When InAlN2 (Pmc21) (-0.8% biaxial strain in the (010) plane) is calculated with WC, the theoretical band gap is 1.46 eV. In the lab, Al0.5In0.5N (alloy, wurtzite, P63mc) shows an optical gap of 2.56 eV (film, sputtered on sapphire, degenerate n-type 10^20-10^21 cm-3, Burstein-Moss shifted).
When tetragonal ordered Cs$_{0.5}$Na$_{0.5}$HI$_{2}$ (I422, #97) is calculated with PBEsol, the conduction-band effective mass is 0.34 m0.
When hexagonal ZnTiGe (P$\bar{6}$m2, #187) is calculated with HSE06 (remark: doubtful: it relaxed to a cell whose proportions differ from the given one's by over 8%), the N(E) within ~0.2 eV of E$_{F}$ is 0.474 states/eV per atom, the mean Fermi velocity ⟨v$_{F}$⟩ is 3.846 10⁵ m/s, the stiffness matrix element C11 is 36.56 GPa, the stiffness matrix element C12 is 205.3 GPa, the stiffness matrix element C13 is 101.8 GPa and the stiffness matrix element C33 is 180.9 GPa.
When trigonal NbTaSi$_{3}$C$_{5}$ (P3m1, #156) is calculated with PBEsol, the lowest optical phonon frequency at Γ (imaginary shown as negative) is 60.22 cm^-1, the 300 K lattice-scattering resistivity in the basal plane is 105.5 micro-ohm cm, the ρ$_{c}$ (phonon-limited, 300 K) is 414.8 micro-ohm cm, the electron-phonon coupling constant λ is 0.939 and the electron mean free path λ (300 K) is 1.974 nm.
We ran TASK on tetragonal TaScSr$_{2}$O$_{6}$ (P4/mmm, #123) (on the lattice of Ba2ScTaO6) and found that its theoretical lowest direct band-gap energy E$_{dir}$ is 4.052 eV.
We ran r2SCAN on Rh2O3(II)-type In$_{2}$O$_{3}$ (+4.5% biaxial strain in the (001) plane, other dimensions held) (remark: without LO-TO splitting) and found that its ω$_{max}$(Γ) is 566 cm^-1. Measurements on In2O3 (Ia-3) find a highest zone-centre phonon of 636 cm⁻¹ (at 10 K, by Raman spectroscopy, on a single crystal).
When tetragonal Al$_{3}$CuAs$_{2}$Se$_{2}$ (P$\bar{4}$m2, #115) is calculated with PET-OMat-S (machine-learned potential), the bulk modulus B is 65 GPa.
When Cu2SnSSe2 (Cmc21) is calculated with HSE06, the E$_{f}$ is -0.39 eV per atom.
We ran HSE06 on cubic ZrScBa$_{2}$O$_{6}$ (Fm$\bar{3}$m, #225) and found that its theoretical band gap is 0.00 eV.
When hexagonal Zn$_{5}$Mg (P$\bar{6}$m2, #187) is calculated with r2SCAN, the density ρ is 6.344 g/cm3, the average distance from each atom to its closest neighbor is 2.691 Å, the lattice parameter a is 2.860 Å, the c-axis lattice parameter is 12.97 Å and the mean Zn-site bond distance (CN = 12) is 2.779 Å.
When orthorhombic InCaCl$_{3}$ (Cmcm, #63) is calculated with G0W0+BSE, the E$_{b}$ (lowest direct exciton) is 0.809 eV, the excitation energy of the lowest-lying bright excitonic state is 4.990 eV and the refractive index at 589 nm including excitonic effects is 1.987.
We ran GW (G₀W₀@PBEsol) on WC-type MoP (+2.4% shear strain between [11-20] and [0001]) and found that its N(E) within ~0.2 eV of E$_{F}$ is 0.405 states/eV per atom and its mean Fermi velocity ⟨v$_{F}$⟩ is 6.254 10⁵ m/s.
We ran HISS on cubic In$_{4}$SbBi$_{3}$ (P$\bar{4}$3m, #215) and found that its mean atomic volume is 36.7 Å3/atom.
When Hg4STeSe2 (Cm) is calculated with PET-OMat-S+D3(BJ) (machine-learned potential), the E$_{f}$ is -0.13 eV per atom.
When MgSiO3 (R32) (at 4 GPa) is calculated with HSE06, the theoretical lowest direct band-gap energy E$_{dir}$ is 7.607 eV. Experimentally, MgSiO3 (enstatite, Pbca) at ambient pressure has a band gap of 8.8 eV (300 K, normal-incidence specular reflectance).
When beta-WB (+0.5% uniaxial strain along [001]) is calculated with HSE06, the N(E) within ~0.2 eV of E$_{F}$ is 0.318 states/eV per atom and the mean Fermi velocity ⟨v$_{F}$⟩ is 7.705 10⁵ m/s.
We ran HSE06 on LaPtAl4Ge2 (R-3m) and found that its E$_{f}$ is -0.79 eV per atom.
When orthorhombic SbPO$_{4}$ (Cmcm, #63) is calculated with HSE06, the conduction-band effective mass is 0.92 m0.
When orthorhombic ordered Na$_{0.8}$K$_{0.2}$I (Immm, #71) is calculated with GW (G₀W₀@r2SCAN), the theoretical lowest direct band-gap energy E$_{dir}$ is 5.915 eV.
When tetragonal HgMgSrN$_{2}$ (I4mm, #107) is calculated with HSE06, the mean atomic volume is 17.3 Å3/atom.
When β-Ti$_{4}$Bi$_{2}$O$_{11}$ (+0.5% uniaxial strain along [010]) is calculated with r2SCAN, the lowest optical phonon frequency at Γ (imaginary shown as negative) is -55.86 cm^-1.
We ran PBEsol on tetragonal Pd$_{4}$Mn$_{4}$Ge (I4/mmm, #139) (remark: not the ground state) and found that its mean atomic volume is 14.1 Å3/atom.
When La2Au (P-3m1) is calculated with HSE06, the bulk modulus B is 24 GPa.
We ran HSEsol on cubic SnCu$_{4}$Pd (F$\bar{4}$3m, #216) and found that its N(E) within ~0.2 eV of E$_{F}$ is 0.404 states/eV per atom.
We ran LDA on orthorhombic PbCu$_{2}$Te$_{3}$ (Imm2, #44) (remark: without LO-TO splitting) and found that its ω$_{max}$(Γ) is 196 cm^-1.
We ran PBEsol on orthorhombic Ga$_{2}$BP$_{3}$ (Cmc2$_{1}$, #36) and found that its relative permittivity ε$_{r}$ (electronic contribution, averaged over directions) is 10.98 and its directionally averaged long-wavelength refractive index is 3.313.
When orthorhombic ordered WTa$_{0.5}$Nb$_{0.5}$C$_{2}$ (Pmmm, #47) (on the lattice of Ti2TaNbC4) is calculated with PBEsol, the N(E) within ~0.2 eV of E$_{F}$ is 0.401 states/eV per atom.
We ran r2SCANh on orthorhombic MgCa$_{2}$O$_{3}$ (Immm, #71) and found that its theoretical band gap is 5.68 eV.
We ran r2SCAN on Lu2SSe2 (Immm) and found that its E$_{f}$ is -2.15 eV per atom.
When LiAlSi (F-43m) is calculated with PBEsol, the bulk modulus B is 66 GPa.
When cubic Ti$_{4}$RuBe$_{3}$ (Im$\bar{3}$m, #229) is calculated with WC (remark: doubtful: it includes the strain energy of another functional's geometry), the alloy formation enthalpy from the Pm$\bar{3}$m parent compounds BeTi and RuTi is 43.05 meV/atom.
We ran HISS+SOC on MgGeP2 (I-42d) (+1% biaxial strain in the (100) plane) (remark: without LO-TO splitting) and found that its ω$_{max}$(Γ) is 401 cm^-1.